First-principles data

BaMg2S3 [Immm]
functional: PBEsol
bulk modulus K: 59 GPa

NaGeAs [R3m]
functional: PET-OMat-S (machine-learned potential)
remark: without LO-TO splitting
highest phonon wavenumber at q = 0 (without LO–TO splitting): 260 cm-1

Sn3Ge8Si [P3m1], +2.25% shear strain between [11-20] and [0001]
functional: MS-PBEl
calculated band-gap energy: 0.00 eV

AlGaAs$_2$ [P2/m, no. 10]
functional: SCAN+rVV10
remark: doubtful: it includes the strain energy of another functional's geometry
ΔH$_f$: -0.25 eV atom⁻¹

AsSI [C2/m]
functional: MACE-MPA-0+D3(BJ) (machine-learned potential)
ΔH$_f$: -0.39 eV atom⁻¹

C49 ZrSi$_2$, +3% uniaxial strain along [100]
functional: LAK
calculated band-gap energy: 0.00 eV
measured: unstrained ZrSi2 (Cmcm): band gap = 0 eV (metallic, no gap)

KSe [Cmce, no. 64]
functional: r2SCAN
remark: without LO-TO splitting
highest phonon wavenumber at q = 0 (without LO–TO splitting): 265 cm-1

In$_4$Ba$_6$AsP$_7$ [P1, no. 1]
functional: HSE06
calculated band-gap energy: 1.77 eV

PdFe [I4$_1$/amd, no. 141], +0.5% biaxial strain in the (001) plane
functional: OFR2
net magnetization: 1.66 Bohr magnetons per atom
measured: unstrained PdFe (alloy, Fm-3m): saturation moment per atom = 1.685 μB (magnetic induction)

Cu$_4$Hg [I4/m, no. 87], +1% uniaxial strain along [110]
functional: PBEsol
wavenumber of the lowest-lying optical phonon at the Brillouin zone centre (negative if imaginary): 106.5 cm-1

GaInPSb [P222$_1$, no. 17]
functional: r2SCAN
Voigt–Reuss–Hill shear modulus: 33.13 GPa
Young's modulus (Voigt–Reuss–Hill average): 83.68 GPa
ν$_H$: 0.263
Vickers hardness (empirical model): 5.002 GPa
speed of sound (longitudinal, polycrystalline): 4.473 km/s
polycrystalline shear wave velocity: 2.537 km/s

Ga$_3$CdBa [I-4m2, no. 119]
functional: PET-MAD-S 1.6 (machine-learned potential)
V/N: 23.6 Å³/atom

SnMnSr$_2$O$_6$ [I4/m, no. 87], +2.4% biaxial strain in the (001) plane
functional: PET-OMat-S (machine-learned potential)
remark: without LO-TO splitting
highest phonon wavenumber at q = 0 (without LO–TO splitting): 679 cm-1

RuW$_4$ [I4/mmm, no. 139], on the lattice of W4Ag
functional: r2SCAN+SOC
calculated band-gap energy: 0.00 eV

AuZr$_2$Y [P4mm, no. 99]
functional: PBEsol
bulk modulus K: 87 GPa

PdIrTi$_4$ [P4/mmm, no. 123]
functional: r2SCAN
ΔH$_f$: -0.62 eV atom⁻¹